Computed values

GGA-PBEsol gives orthorhombic V6NbMo [Amm2, orthorhombic] a volume of 13.8 A^3/atom.
r2SCAN+rVV10 gives monoclinic BaSrC2O6 [P21/m, monoclinic] a volume of 14.3 A^3/atom.
GGA-PBEsol predicts that rhombohedral In2AsSb [R-3m, rhombohedral] has a volume of 25.0 A^3/atom.
r²SCAN gives orthorhombic InGaCdO4 [Imma, orthorhombic] a volume of 12.6 A^3/atom.
In experiments on unstrained AgInTe2 (I-42d), the volume is 33.02 Å³/atom (diffraction). GGA-PBEsol predicts that chalcopyrite AgInTe2 ((100) in-plane biaxial strain of -1.6%) has a volume of 32.6 A^3/atom.
r²SCAN gives tetragonal Fe2Al3 [I4/mmm, tetragonal] a volume of 12.1 A^3/atom.
r²SCAN predicts that RuIr2 [P-3m1] has a volume of 14.0 A^3/atom.
MACE-MPA-0 (machine-learned potential) predicts that tetragonal CoRh2Zn [P4/mmm, tetragonal] has a volume of 13.4 A^3/atom.
r²SCAN predicts that In2SbBi [P-4m2] has a volume of 36.9 A^3/atom.
GGA-PBEsol predicts that GeSbF5 [C2/c] has a volume of 18.5 A^3/atom.
r2SCAN+SOC predicts that tetragonal Ca3MgCdAl [I4/mmm, tetragonal] has a volume of 28.0 A^3/atom.
r²SCAN gives triclinic Sr2Se3S3 [P1, triclinic] a volume of 26.9 A^3/atom.
PET-MAD-S 1.6 (machine-learned potential) predicts that triclinic CaMgTl2BrCl5 [P1, triclinic] (at 4 GPa) has a volume of 24.9 A^3/atom.
GGA-PBEsol predicts that rhombohedral InGa4As4Sb [R3m, rhombohedral] has a volume of 24.9 A^3/atom.
BLYP predicts that tetragonal Pd3FeCu2 [P4/mmm, tetragonal] has a volume of 14.6 A^3/atom.
GGA-PBEsol predicts that trigonal CsSrTlI6 [P312, trigonal] has a volume of 51.8 A^3/atom.
r²SCAN predicts that orthorhombic BeCd3Se2Te2 [Pmm2, orthorhombic] has a volume of 28.6 A^3/atom.
MS-PBEl gives hexagonal Hf2Se [P63/mmc, hexagonal] a volume of 20.6 A^3/atom.
LDA gives In5As4Sb [I-4m2] a volume of 28.5 A^3/atom.
MACE-MPA-0 (machine-learned potential) predicts that orthorhombic TiRuW2N4 [Pmm2, orthorhombic] has a volume of 10.4 A^3/atom.
GGA-PBEsol predicts that stannite-type CuZn2InS4 (uniaxially strained by +0.8% along [110]) has a volume of 20.0 A^3/atom.
PET-OMat-S (machine-learned potential) gives Hg2ZnSeTe2 [Imm2] (at 1.5 GPa) a volume of 31.1 A^3/atom.
PET-OMAD-S (machine-learned potential) predicts that tetragonal AuIn2AsTe2 [I-4m2, tetragonal] has a volume of 31.3 A^3/atom.
r²SCAN predicts that triclinic GaN4 [P-1, triclinic] (remark: doubtful: two programs disagree under PBEsol) has a volume of 12.6 A^3/atom.